Simulation summary

trirutile-type Ta2NiO6 by HSE06 hybrid DFT -> cell parameter a 4.729 Å, c 9.102 Å; vs expt.: a = 4.7, c = 9.1 Å (trirutile)
orthorhombic PbTlI3 (Cmcm) by r2SCAN meta-GGA -> cell parameter a 4.663 Å, c 11.915 Å; vs expt.: a = 4.622, b = 14.871, c = 11.814 Å (295 K, powder X-ray diffraction, on the paper's own axes)
orthorhombic CuSe3Br (Pmna) by RPBE (remark: it relaxed far from the starting structure) -> cell parameter a 14.658 Å, unit-cell parameter b 5.680 Å, c 7.577 Å; vs expt.: a = 14.363, b = 4.488, c = 7.696 Å (diffraction, on the paper's own axes)
cubic spinel In2CdO4 by revPBE+D3 -> cell parameter a 9.264 Å; vs expt.: a = 9.165 Å (spinel)
pyrochlore Hf2La2O7 by SCAN -> cell parameter a 10.739 Å; vs expt.: a = 10.78 Å (pyrochlore)
rhombohedral TiCoO3 (R-3) by r2SCAN+rVV10 -> cell parameter a 5.042 Å, c 13.772 Å; vs expt.: a = 5.066, c = 13.918 Å (ilmenite type, 298 K, X-ray diffraction)
orthorhombic SrN6 (Fddd) by r2SCAN+rVV10 -> cell parameter a 6.080 Å, unit-cell parameter b 11.550 Å, c 11.612 Å; vs expt.: a = 6.12, b = 11.546, c = 11.826 Å (single crystal, single-crystal X-ray diffraction, on the paper's own axes)
rhombohedral CsGeCl3 by rev-vdW-DF2 -> cell parameter a 7.572 Å, c 9.379 Å
sulvanite NbCu3S4 (P-43m) by MS2 -> cell parameter a 5.465 Å; vs expt.: a = 5.501 Å (powder XRD)
rhombohedral BiTlS2 (R-3m) by DFT-LDA -> cell parameter a 4.052 Å, c 21.301 Å; vs expt.: a = 4.104, c = 21.872 Å (295 K, diffraction)
SmAlO3 (Pnma) by B3LYP -> cell parameter a 5.358 Å, unit-cell parameter b 7.529 Å, c 5.311 Å; vs expt.: a = 5.29, b = 7.474, c = 5.291 Å (diffraction, on the paper's own axes)
tetragonal BaO2 (I4/mmm) by r2SCAN+D4 -> cell parameter a 3.801 Å, c 6.835 Å; vs expt.: a = 3.806, c = 6.841 Å (C11)
rocksalt AgBr by PBE0 -> cell parameter a 5.827 Å; vs expt.: a = 5.77 Å (sodium chloride structure, 298 K)
Pt2Al3 (P-3m1) by r2SCANh -> cell parameter a 4.213 Å, c 5.153 Å; vs expt.: a = 4.207, c = 5.173 Å (Ni2Al3 type, powder XRD with LaB6 standard)
α-MoMnO4 by rVV10 -> cell parameter a 10.507 Å, unit-cell parameter b 9.502 Å, c 7.171 Å, β 106.95 °; vs expt.: a = 10.469, b = 9.516, c = 7.143 Å (single crystal, single-crystal X-ray diffraction, on the paper's own axes)
α-Cr by rev-vdW-DF2 -> cell parameter a 2.840 Å; vs expt.: a = 2.88 Å (bcc, 298 K)